trigonal Be4 Hg1 Se3 Te1 in No. 156; r2SCAN meta-GGA; energy of formation: -0.7 eV/atom
monoclinic S1 Sb1 Sc1 in No. 11; r2SCAN meta-GGA; energy of formation: -1.4 eV/atom
orthorhombic N2 O1 Si2 in No. 41; r2SCAN meta-GGA; energy of formation: -1.8 eV/atom; vs observed: N2 O1 Si2 (Cmc21): formation enthalpy = -888 kJ/mol (powder, 298.15 K, Knudsen-cell mass spectrometry)
hexagonal C3 Mo2 Ti1 in No. 194; r2SCAN meta-GGA; energy of formation: -0.5 eV/atom
Mg2Fe3GeSi2N8 in P1; r2SCAN meta-GGA; energy of formation: -0.7 eV/atom
tetragonal Ba2 O1 Te1 in No. 129; r²SCAN+rVV10; energy of formation: -2.5 eV/atom
rhombohedral In2 Mg1 S4 in No. 166; r²SCAN+rVV10; energy of formation: -1.0 eV/atom
CaPb5 in Cmmm; r2SCAN meta-GGA; energy of formation: -0.2 eV/atom
CuCd2GaTe4 in I-42m; HSE06+D3; energy of formation: -0.4 eV/atom
monoclinic C40 Si39 Ti1 in No. 6; HSE06 hybrid DFT; energy of formation: -0.3 eV/atom
Zn5Ga12O2N14 in Imm2; r2SCAN meta-GGA; energy of formation: -0.6 eV/atom
Ca2Fe3Sb(PO4)6 in R3; r²SCAN+U; energy of formation: -2.4 eV/atom
cubic P4 Th3 in No. 220; r2SCAN meta-GGA; energy of formation: -1.6 eV/atom; vs observed: formation enthalpy = -273 kcal/mol (single crystal, 298 K)
TlBi in P21/m; r2SCAN meta-GGA; energy of formation: 0.0 eV/atom
orthorhombic Lu1 Sb1 Sc1 Te1 in No. 51; r2SCAN meta-GGA; energy of formation: -1.3 eV/atom
orthorhombic Br2 Cd1 Cl2 K2 in No. 40; r²SCAN+rVV10; energy of formation: -1.7 eV/atom